At the PET-MAD-S 1.6 (machine-learned potential) level, ordered Cd$_{0.8}$Zn$_{0.2}$S (R3m) shows a cell volume per atom of 24.2 Å^3/atom.

According to rMS-RPBEl, Ta2MoSi2C5 (P3m1) (P3m1 order with 21% unlike pairs) (remark: doubtful: it includes the strain energy of another functional's geometry) has an enthalpy of formation of 0.17 eV per atom.

At the r2SCAN meta-GGA level, Ga3TiSn2N2 (P3m1) shows a ρ$_{calc}$ of 5.329 g/cm3, an average nearest-neighbor distance ⟨d$_{NN}$⟩ of 2.514 Å, a lattice parameter along the a axis of 3.172 Å, a c-axis lattice parameter of 18.69 Å and a mean distance between the gallium site and the 3 closest atoms of 2.717 Å.

According to r2SCAN meta-GGA, LiCa2AgCl6 (R3) (at 1.5 GPa) has a threshold energy for strong absorption (10 per micrometer) of 5.654 eV, a spectral reflectance at 589 nm of 8.411 %, a n at 589 nm of 1.817, an Im(ñ) at 589 nm of 0.000, a n at 193 nm of 2.177 and an Im(ñ) at 193 nm of 0.263.

At the r2SCAN meta-GGA level, CoCr$_{8}$ (I4/mmm) (+2.4% axial strain in the [100] direction) (remark: doubtful) shows an average DOS within approximately ±0.2 eV of the Fermi level of 0.778 states/eV per atom, a spin polarisation near the Fermi level of 17.17 %, a highest spin moment of any atom of 1.730 μB, an energy relative to the unstrained structure of 6.258 meV per atom and a uniaxial stress (tension positive) of 7.179 GPa.

At the HSE12 level, Al$_{4}$AgCo$_{3}$ (P3m1) (at the lattice parameters of Co$_{3}$CuAl$_{4}$) shows a magnetic moment per atom of 0.66 μB/atom.

In the lab, Rh3V (Pm-3m) shows a volume of 13.66 Å³/atom (diffraction). At the r2SCAN meta-GGA level, Rh$_{3}$V (P6$_{3}$/mmc) shows a cell volume per atom of 13.5 Å^3/atom.

According to DFT (PBEsol), Sr2RhFeGe2 (P-4m2) has an average DOS within approximately ±0.2 eV of the Fermi level of 0.696 states/eV per atom.

At the DFT (PBEsol) level, Ni$_{2}$Sc$_{2}$Ge$_{3}$ (Cmcm) shows a cell volume per atom of 15.4 Å^3/atom.

At the rVV10 level, CCl$_{3}$F$_{3}$Ge (C2/m) (+3% axial strain in the [100] direction) shows a cell volume per atom of 21.5 Å^3/atom.

In experiments on unstrained PdTa2S6 (C2/m), the volume is 19.25 Å³/atom (diffraction). According to rVV10, PdTa$_{2}$S$_{6}$ (C2/m) (+1% isotropic strain within the (100) plane) has a cell volume per atom of 20.3 Å^3/atom.

At the r2SCAN meta-GGA level, CrRhNi2 (F222) (+2.4% biaxial strain in the (001) plane, other dimensions held) shows an average DOS within approximately ±0.4 eV of the Fermi level of 1.175 states/eV per atom, a spin polarisation near the Fermi level of -21.53 %, a highest spin moment of any atom of 2.993 μB and an average of the two in-plane principal stresses (tension taken as positive) of 8.637 GPa.

According to SevenNet-l3i5 (machine-learned potential), CdCu$_{2}$GeTe$_{4}$ (Ama2) has a bulk modulus B$_{0}$ of 45 GPa.

At the rev-vdW-DF2 level, AuInSb (I4mm) (remark: doubtful: it includes the strain energy of another functional's geometry) shows an enthalpy of formation of 0.08 eV per atom.

According to optB88-vdW, orthorhombic ordered Cd0.75Zn0.25S0.25Te0.25Se0.5 (Amm2, orthorhombic) has a cell volume per atom of 29.0 Å^3/atom.

As measured, SiO2 (P3121) has a volume of 12.58 Å³/atom (diffraction). According to rev-vdW-DF2, fluorite-type SiO2 (Fm-3m) has a cell volume per atom of 8.0 Å^3/atom.